Simulation summary

compound; symmetry; system; experimental value; method; remark; result
orthorhombic GeTi2O6; C222, No. 21; -; -; GGA-PBE; -; enthalpy of formation -2.56 eV per atom
hexagonal PdFe5; P-6m2, No. 187; -; -; GGA-PBE; doubtful; "electronic density of states near the Fermi level (within about 0.2 eV) 1.379 states/eV per atom; spin polarisation of the electronic states near the Fermi level 14.40 %; maximum local spin moment 2.257 Bohr magnetons"
rhombohedral Co3NiSi4; R3, No. 146; -; -; GFN1-xTB (tight binding); -; V/N 11.7 A^3/atom
monoclinic InGa4AlSb6; Cm, No. 8; -3% biaxial strain in the (001) plane; -; r²SCAN; -; V/N 28.9 A^3/atom
rhombohedral Ti2Ta3N5; R-3m, No. 166; at 20 GPa; -; r²SCAN; -; V/N 9.6 A^3/atom
SiO2; P6422; +1.5% uniaxial strain along [1-100]; unstrained SiO2 (P6222): volume = 13.23 Å³/atom (diffraction); non-SCC DFTB (tight binding); -; V/N 13.1 A^3/atom
L21 FeCo2In; -; +1.5% biaxial strain in the (001) plane; unstrained FeCo2In (Fm-3m): volume = 11.67 Å³/atom (diffraction); GGA-PBE; -; V/N 13.5 A^3/atom
tetragonal YMnC; P4/nmm, No. 129; -; -; GGA-PBEsol; -; V/N 14.5 A^3/atom
tetragonal ordered ZrGe0.5Si0.5O4; P-4m2, No. 115; +3% biaxial strain in the (100) plane, other dimensions held; -; LDA; -; calculated lowest direct band-gap energy E_dir 4.658 eV
monoclinic Ti4MoAl3; Cm, No. 8; -; -; GGA-PBE; doubtful: the average over energy may be far from the value at the Fermi level itself, and can even change the other way; electronic density of states near the Fermi level (within about 0.2 eV) 0.805 states/eV per atom
orthorhombic strontium zirconium oxide; Imma, No. 74; -; SrZrO3 (Pnma): volume = 13.79 Å³/atom (diffraction); MACE-MPA-0 (machine-learned potential); -; V/N 14.4 A^3/atom
monoclinic ordered W0.75Mo0.25SeTe; Pm, No. 6; -; -; LDA; doubtful: it includes the strain energy of another functional's geometry; enthalpy of formation -0.31 eV per atom
tetragonal zinc thiogallate; P-42m, No. 111; -; -; HSE06@PBE; -; calculated E_gap 3.20 eV
monoclinic ordered Hf0.25Ti0.75Si; Pm, No. 6; Pm order with 40% unlike pairs; -; PET-OMat-S (machine-learned potential); -; V/N 15.5 A^3/atom
cubic perovskite rubidium lead triiodide; -; -; -; GGA-PBEsol; -; compression modulus 17 GPa
hexagonal diamond silicon; -; -; Si (Fd-3m): volume = 20.02 Å³/atom (298 K, diffraction); rSCAN; -; V/N 20.1 A^3/atom
monoclinic ordered WS1.25Se0.75; Pm, No. 6; +2% biaxial strain in the (001) plane; -; r2SCAN+D3(BJ); -; V/N 19.6 A^3/atom
WZ indium(III) phosphide; -; +1.6% uniaxial strain along [1-100], other dimensions held; unstrained InP (zinc blende, F-43m): highest zone-centre phonon = 305 cm⁻¹ (single crystal, 300 K, Raman scattering); GGA-PBEsol; without LO-TO splitting; ω_max(Γ) 320 cm-1
half-Heusler ThNiSn; -; -; volume = 23.35 Å³/atom (diffraction); AM05; -; V/N 22.8 A^3/atom
orthorhombic CoNiGeSi; Pmm2, No. 25; -2.4% biaxial strain in the (010) plane; -; PET-OMat-S (machine-learned potential); doubtful: it relaxed to a cell whose proportions differ from the given one's by over 8%; "total energy per atom referenced to zero strain 7.834 meV/atom; ⟨σ∥⟩ (tension positive) -4.478 GPa"
TiNbRu4; F-43m; on the lattice of TiNbCo4; -; LDA; -; "nearest-neighbor distance averaged over all atoms 2.438 Å; average nearest-neighbor distance at the 6-coordinate Ru site 2.309 Å"
orthorhombic AlB2N3; Cmc2_1, No. 36; at 12 GPa; -; GGA-PBE; -; effective mass of electrons 0.87 m₀
rhombohedral HfVCSi; R3m, No. 160; -; -; PET-OMat-S (machine-learned potential); -; compression modulus 163 GPa
trigonal lanthanum lutetium oxide; P3m1, No. 156; -; -; GGA-PBE; -; V/N 14.6 A^3/atom
rhombohedral Ca2Zn3Si; R-3m, No. 166; on the lattice of Ca2Hg3Si; -; GGA-PBE; -; electronic density of states near the Fermi level (within about 0.2 eV) 0.601 states/eV per atom
Sc2SbFeO6; Cm; -; -; GGA-PBE; doubtful; effective mass of electrons 4.61 m₀
HgZnS2; P3m1; -; -; MACE-MPA-0 (machine-learned potential); without LO-TO splitting; ω_max(Γ) 301 cm-1
La-123 (La-123); -; +3% biaxial strain in the (001) plane, other dimensions held; -; r²SCAN; -; calculated E_gap 0.00 eV
orthorhombic Mg2ScV; Pmmm, No. 47; spins ferromagnetic; -; GGA-PBE; -; "polycrystalline longitudinal sound velocity 5.759 km s⁻¹; polycrystalline shear wave velocity 3.196 km s⁻¹; Debye temperature ΘD from the average sound velocity 385.1 K"
rutile-type tungsten dioxide; -; -; -; r²SCAN; -; electronic density of states near the Fermi level (within about 0.2 eV) 0.241 states/eV per atom
monoclinic ordered GeS0.125Se0.875; Pm, No. 6; +3% biaxial strain in the (001) plane; -; rev-vdW-DF2; -; "cell parameter a 9.006 Å; b-axis length 3.982 Å; lattice constant c 10.82 Å; volumetric mass density 4.989 g/cm³; nearest-neighbor distance averaged over all atoms 2.561 Å; minimum distance from Ge to its nearest neighbors 2.432 Å"
monoclinic Cr4TiVC4; C2/m, No. 12; -; -; PET-OMat-S (machine-learned potential); -; enthalpy of formation -0.30 eV per atom